Calculated properties

Within DFT (r2SCAN), Br$_{3}$CsHg (space group Pm$\bar{3}$m) (-3% [111] uniaxial strain, lateral dimensions fixed) is found to have an E(ε) − E(0) of 4.454 meV per atom and a uniaxial stress (tension positive) of -1.317 GPa. Within WC, Ba$_{2}$Bi$_{2}$O$_{5}$ (space group P2$_{1}$/c) (remark: doubtful) is found to have a harmonic average of the effective mass of holes over crystal directions of 1.135 mₑ. Hf$_{3}$N$_{8}$Si$_{3}$ (space group P31c) (cell parameters taken from Ge$_{3}$Si$_{3}$N$_{8}$) was studied in DFT (r2SCAN), where its avg. NN distance r$_{NN}$ equals 1.752 angstrom and its average nearest-neighbor distance at the 4-coordinate Hf site equals 2.000 angstrom. Within DFT (r2SCAN), a 2D sheet of S$_{6}$SnTiV is found to have a density of states within about 0.2 eV of the Fermi energy of 0.425 states/eV per atom. Within DFT-PBEsol, O$_{5}$SbTa (space group I4mm) is found to have a cell volume per atom of 18.6 A^3/atom. Within DFT-PBE, C$_{2}$NbTa (space group P$\bar{6}$m2) is found to have a cell volume per atom of 13.2 A^3/atom. anatase HfO$_{2}$ (-0.5% equibiaxial strain in (001)) was studied in vdW-DF, where its electron effective mass m* equals 0.65 mₑ. Within hybrid DFT (HSE06), Bi$_{2}$Mg$_{2}$Yb (space group P$\bar{3}$m1) (biaxially strained by +2.4% in the (0001) plane, cell otherwise fixed) (remark: 4f levels left out) is found to have a theoretical minimum direct energy gap of 0.588 eV. Experiment gives unstrained Bi2Mg2Yb (P-3m1) a band gap of 0.3 eV (powder, thermal gap from Arrhenius fit of intrinsic resistivity).